{"compound": "TiSiO4(100) surface", "space_group": "Pmn2_1, no. 31", "system": "8.5 Å thick film", "method": "DFT (PBEsol)", "ionization potential (IP) [eV]": 6.26}
{"compound": "MgV2O6(010) surface", "space_group": "C2/m, no. 12", "system": "3.5 Å thick film", "method": "BLYP", "ionization potential (IP) [eV]": 7.05}
{"compound": "ordered MgSe0.75Te0.25(010) surface", "space_group": "Cm, no. 8", "system": "6.4 Å thick film", "method": "DFT-LDA", "ionization potential (IP) [eV]": 5.88}
{"compound": "ordered CuIn0.5Al0.5O2(11-20) surface", "space_group": "P-3m1, no. 164", "system": "7.7 Å thick film", "method": "PBEsol+U", "ionization potential (IP) [eV]": 4.81}
{"compound": "LiNbO3-type LiTaO3(11-20) surface", "system": "5.2 Å thick film", "method": "DFT-LDA", "ionization potential (IP) [eV]": 6.50}
{"compound": "SrZn2Sb2", "space_group": "P-3m1", "system": "(11-20) surface, 4.6 Å film", "method": "DFT (PBE)", "ionization potential (IP) [eV]": 4.30}
{"compound": "ordered MoS1.5Se0.5", "space_group": "Cm, no. 8", "system": "nanosheet, 1-layer-thick film", "method": "rVV10", "remark": "doubtful", "ionization potential (IP) [eV]": 6.06}
{"compound": "SnGe2SeTe2(010) surface", "space_group": "P3m1, no. 156", "system": "4.2 Å thick film", "method": "vdW-DF", "ionization potential (IP) [eV]": 4.76}
{"compound": "Cd3S2Se(010) surface", "space_group": "Imm2, no. 44", "system": "18.8 Å thick film", "method": "HSE06@PBE", "ionization potential (IP) [eV]": 6.37}
{"compound": "GaAl2P3(010) surface", "space_group": "Cc, no. 9", "system": "5.8 Å thick film", "method": "DFT (PBE)", "ionization potential (IP) [eV]": 5.58}
{"compound": "ordered GaSe0.5S0.5", "space_group": "P3m1, no. 156", "system": "nanosheet, 3 ML", "method": "PBE+D3", "remark": "doubtful", "ionization potential (IP) [eV]": 5.71}
{"compound": "ordered PbS0.5Se0.5(11-20) surface", "space_group": "R-3m, no. 166", "system": "8.5 Å thick film", "method": "WC", "ionization potential (IP) [eV]": 4.63}
{"compound": "ordered In0.75Ga0.25Se0.75S0.25", "system": "nanosheet", "method": "DFT (PBEsol)", "ionization potential (IP) [eV]": 6.03}
{"compound": "akimotoite (MgSiO3)", "space_group": "R-3, no. 148", "system": "(11-20) surface plane, 4.7 Å thick film", "method": "PBE+D3", "ionization potential (IP) [eV]": 6.68}
{"compound": "TiO2-II", "space_group": "Pbcn", "system": "(001) surface, 12.2 Å film", "method": "DFT-LDA", "ionization potential (IP) [eV]": 7.14, "expt.": "TiO2 (P42/mnm): ionisation energy 7.36 eV (single crystal, (001) face, photoelectron spectroscopy)"}
{"compound": "ordered Mg0.5Cd0.5S(11-20) surface", "space_group": "R3m, no. 160", "system": "6.1 Å thick film", "method": "HSEsol", "ionization potential (IP) [eV]": 6.77}
{"compound": "BiSbSe2Te", "system": "nanosheet", "method": "PBE+D3(BJ)", "ionization potential (IP) [eV]": 5.62}
{"compound": "HfO2", "space_group": "P42/nmc", "system": "(100) surface, 7.1 Å film", "method": "DFT (PBE)", "ionization potential (IP) [eV]": 5.93}
{"compound": "WTe2", "system": "sheet, under +1% of biaxial strain in its plane", "method": "DFT (PBEsol)", "ionization potential (IP) [eV]": 4.78}
{"compound": "ZnSeO4(001) surface", "space_group": "P2/c, no. 13", "system": "4.8 Å thick film", "method": "HSE06@PBE", "remark": "doubtful: the cells may differ in a second way, such as a distortion that only some of them made, so their differences needn't come from the stated change", "ionization potential (IP) [eV]": 9.65}
{"compound": "GaPO4(100) surface", "space_group": "I-4, no. 82", "system": "4.9 Å thick film", "method": "DFT (PBEsol)", "ionization potential (IP) [eV]": 8.24}
{"compound": "BeCdSSe", "space_group": "R3m", "system": "(11-20) surface, 5.8 Å film", "method": "PBE+D3(BJ)", "ionization potential (IP) [eV]": 5.98}
{"compound": "ZrO2", "space_group": "Pca21", "system": "(100) surface, 10.5 Å film", "method": "DFT-LDA", "ionization potential (IP) [eV]": 7.73}
{"compound": "4H-ZnS(10-10) surface", "system": "6.7 Å thick film", "method": "PBEsol+D3", "ionization potential (IP) [eV]": 6.07, "expt.": "ZnS (phase not stated): ionisation energy 7.5 eV (photothreshold)"}
{"compound": "4H-Ge(0001) surface", "system": "20.0 Å thick hydrogen-passivated film", "method": "LAK", "ionization potential (IP) [eV]": 4.49}
{"compound": "In3Al3P3Sb2As(10-10) surface", "space_group": "P31m, no. 157", "system": "12.6 Å thick film", "method": "B3LYP", "ionization potential (IP) [eV]": 5.13}
{"compound": "antifluorite Na2Te(110) surface", "system": "10.4 Å thick film", "method": "DFT (PBE)", "ionization potential (IP) [eV]": 4.67}
{"compound": "In2AlPAs2(010) surface", "space_group": "Cm, no. 8", "system": "6.3 Å thick film", "method": "DFT-LDA", "ionization potential (IP) [eV]": 5.35}
{"compound": "ordered Mg0.5Zn0.5S0.75Se0.25(11-20) surface", "space_group": "P3m1, no. 156", "system": "5.9 Å thick film", "method": "DFT (PBEsol)", "ionization potential (IP) [eV]": 6.01}
{"compound": "HfWN2O2(010) surface", "space_group": "Pc, no. 7", "system": "10.1 Å thick film", "method": "DFT (PBEsol)", "ionization potential (IP) [eV]": 7.22}
{"compound": "ordered Ga0.5Al0.5Sb(010) surface", "space_group": "Cm, no. 8", "system": "6.6 Å thick film", "method": "DFT-LDA", "ionization potential (IP) [eV]": 4.85}
{"compound": "ordered Hf0.5Zr0.5O2(010) surface", "space_group": "Pmmn, no. 59", "system": "7.1 Å thick film", "method": "DFT (PBEsol)", "ionization potential (IP) [eV]": 5.85}